Calculated properties

Task: estimate the PBEsol result for Sn3GeSe4 in Cm (at 0.5 GPa).
Answer: a-axis lattice constant 15.64 Å, length of lattice vector b 3.814 Å, cell length c 11.10 Å, D_calc 5.226 g/cm³, average nearest-neighbour interatomic distance 2.655 Å and d_min(Se–first shell) 2.555 Å

Task: estimate the PET-MAD-S 1.6 (machine-learned potential) result for Ta₂W₅ in I4/mmm.
Answer: lowest zone-center optical phonon frequency (negative if imaginary) 70.06 cm-1

Q: What does PBEsol give for Y₂LaInO in P4/mmm (at the lattice parameters of Y₂ScInO) (remark: doubtful)?
A: The phonon-limited electrical resistivity ρc at 300 K is 26.57 μΩ-cm.

In the lab, LiBeAs (P4/nmm) shows a volume of 14.57 Å³/atom (diffraction).
Q: What does PBEsol give for LiBeAs in P63/mmc?
A: The volume per atom is 15.1 Å3/atom.

Experiment gives Ta3Sb (Pm-3n) a band gap of 0 eV (a metal, no gap).
Q: What does HISS give for Ta₃Sb in Pm3̄m?
A: The calculated electronic band gap is 0.00 eV.

Q: What does optPBE-vdW give for Ge₂SiC in Pmm2 (-1.5% (001) biaxial strain) (remark: doubtful: the k-mesh, or the interpolation on it, may be too coarse)?
A: The E(ε) − E(0) is 4.921 meV/atom and the average of the two in-plane principal stresses (tension taken as positive) is -2.956 GPa.

Task: estimate the PBEsol result for Zr₂TaIr in P4₂/mmc.
Answer: lowest zone-center optical phonon frequency (negative if imaginary) 85.21 cm-1, ρab (phonon-limited, 300 K) 50.56 μΩ-cm, phonon-limited electrical resistivity ρc at 300 K 58.65 μΩ-cm, electron-phonon coupling parameter 0.785 and electron MFP at 300 K 2.372 nm

Task: estimate the r²SCAN result for Mg4IrCu in I422 (at 7.5 GPa).
Answer: N(E) within ~0.2 eV of EF 0.192 states/eV per atom

Task: estimate the r²SCAN result for V₄SiC₂S in P6̄m2.
Answer: ρab (phonon-limited, 300 K) 33.70 μΩ-cm, phonon-limited electrical resistivity ρc at 300 K 41.96 μΩ-cm, electron-phonon coupling parameter 0.540 and electron MFP at 300 K 3.878 nm

Q: What does r²SCAN give for Co8Sn in I4/mmm?
A: The volume per atom is 11.8 Å3/atom.

Q: What does HSE06 give for HfAgGa2 in P4/mmm?
A: The N(E) within ~0.2 eV of EF is 0.249 states/eV per atom.

Task: estimate the LDA result for BaIrCuZn in R3m.
Answer: N(E) within ~0.2 eV of EF 0.490 states/eV per atom and mean Fermi speed 4.518 10⁵ m/s

Q: What does r²SCAN give for SnB₂O₃Br₂ in P31m (remark: doubtful: it includes the strain energy of another functional's geometry)?
A: The ΔEf is -1.46 eV per atom.

Q: What does r²SCAN give for ZnScSe₂ in R3̄m (at the lattice parameters of MgScSe₂)?
A: The ρ(300 K) is 69.2 μΩ-cm.

Task: estimate the LAK result for ordered CoNiGe₀.₅Si₀.₅ in P4mm (at the lattice parameters of Pd₂Ni₂GeSi).
Answer: magnetization M 0.32 μ_B/atom

Task: estimate the vdW-DF2 result for lithium orthoniobate in I4/mmm (-0.75% (110) biaxial strain).
Answer: E(ε) − E(0) 0.734 meV/atom and average of the two in-plane principal stresses (tension taken as positive) -1.554 GPa